Calculated properties

Task: estimate the BLYP result for trigonal W2Ru7Ir in P3m1, No. 156 (remark: doubtful: it includes the strain energy of another functional's geometry).
Answer: enthalpy of formation 0.08 eV atom⁻¹

Task: estimate the r²SCAN result for cubic KTlRuF6 in F-43m, No. 216.
Answer: calculated band gap 0.00 eV

Q: What does EV93 give for monoclinic K2AgAuO2 in C2/m, No. 12 (remark: doubtful)?
A: The hole effective mass (harmonic mean over directions) is 0.804 m0.

Q: What does HSE give for orthorhombic Fe2Co in Cmcm, No. 63?
A: The net spin moment is 2.47 μ_B/atom.

Task: estimate the rev-vdW-DF2 result for monoclinic Hf2TiTe6 in C2/m, No. 12 (under biaxial strain of +1% in the (100) plane).
Answer: density of states within about 0.2 eV of the Fermi energy 0.351 states/eV per atom, elastic strain energy 0.707 meV per atom and average of the two in-plane principal stresses (tension taken as positive) 0.396 GPa

Q: What does SevenNet-l3i5 (machine-learned potential) give for rhombohedral TaRu4NiAl2 in R-3m, No. 166?
A: The lowest zone-centre optic mode frequency (negative when imaginary) is 81.86 cm^-1.

Task: estimate the PET-OMat-S (machine-learned potential) result for tetragonal Y2Co2O5 in P42/m, No. 84.
Answer: volume per atom 11.8 Å³ per atom

Task: estimate the r²SCAN result for triclinic Fe9Al8In4 in P1, No. 1 ((100) plane strained biaxially by +2.25%, remaining dimensions unchanged).
Answer: net spin moment 0.95 μ_B/atom

Task: estimate the HSE12 result for SrSn2Te3 in P-3m1.
Answer: calculated smallest valence-to-conduction band gap at the same k-point 1.194 eV, hole effective mass (harmonic mean over directions) 0.186 m0, Voigt–Reuss–Hill shear modulus 25.62 GPa, E_Hill 63.62 GPa, c11 72.42 GPa and c12 18.29 GPa

Task: estimate the SCAN+rVV10 result for hexagonal Sc3YN2 in P63/mmc, No. 194 (under biaxial strain of -1.2% in the (0001) plane).
Answer: density of states within about 0.4 eV of the Fermi energy 0.695 states/eV per atom

Task: estimate the GGA-PBEsol result for Cd2Mg6S5Te3 in P3m1 (-0.5% biaxial strain in the (0001) plane).
Answer: me* 0.21 m0

Q: What does PET-OMat-S (machine-learned potential) give for cubic IrNi in Pm-3m, No. 221?
A: The volume per atom is 12.6 Å³ per atom.

Q: What does r2SCAN+SOC give for tetragonal Ba2Pt3CuSn4 in P-4m2, No. 115 (+3% [001] uniaxial strain)?
A: The density of states within about 0.2 eV of the Fermi energy is 0.486 states/eV per atom.

Q: What does r²SCAN give for tetragonal VHfS4 in I-4, No. 82 (opposite spins on successive (110) layers)?
A: The calculated band gap is 0.37 eV.

Task: estimate the HISS result for monoclinic NiPd2CuSn4 in C2/m, No. 12 (+2.4% [001] uniaxial strain).
Answer: density of states within about 0.2 eV of the Fermi energy 0.302 states/eV per atom, elastic strain energy 1.468 meV per atom and stress along the uniaxial loading direction (positive for tension) 0.887 GPa

Q: What does rev-vdW-DF2 give for rhombohedral SnSi3O6 in R-3, No. 148?
A: The enthalpy of formation is -1.83 eV atom⁻¹.

Task: estimate the r²SCAN result for InGaN2 in P3m1.
Answer: bulk modulus 160 GPa

Task: estimate the SCAN+rVV10 result for SnGeSe2 in C2.
Answer: relative energy E_rel (reference: C2/m ordering) -8.153 meV per atom

Q: What does SG4 give for MgAu2F12 in P-4m2 (remark: doubtful: it includes the strain energy of another functional's geometry)?
A: The enthalpy of formation is -1.26 eV atom⁻¹.

Q: What does LDA give for tetragonal Ba2HfGeO6 in P4/mmm, No. 123 (+2% [100] uniaxial strain)?
A: The volume per atom is 13.1 Å³ per atom.

In experiments on LaTaN2O (alloy, C2/m), the band gap is 1.9 eV (optical measurement).
Task: estimate the HSE result for orthorhombic LaTaN2O in Fmmm, No. 69.
Answer: calculated band gap 1.64 eV

Task: estimate the r²SCAN result for trigonal MgSnBr6 in P312, No. 149.
Answer: volume per atom 28.3 Å³ per atom

Task: estimate the mBEEF result for cubic Fe4Ti3Si in Im-3m, No. 229.
Answer: volume per atom 11.9 Å³ per atom

Task: estimate the GGA-PBEsol result for tetragonal Cd4ZnO5 in I4, No. 79.
Answer: volume per atom 12.4 Å³ per atom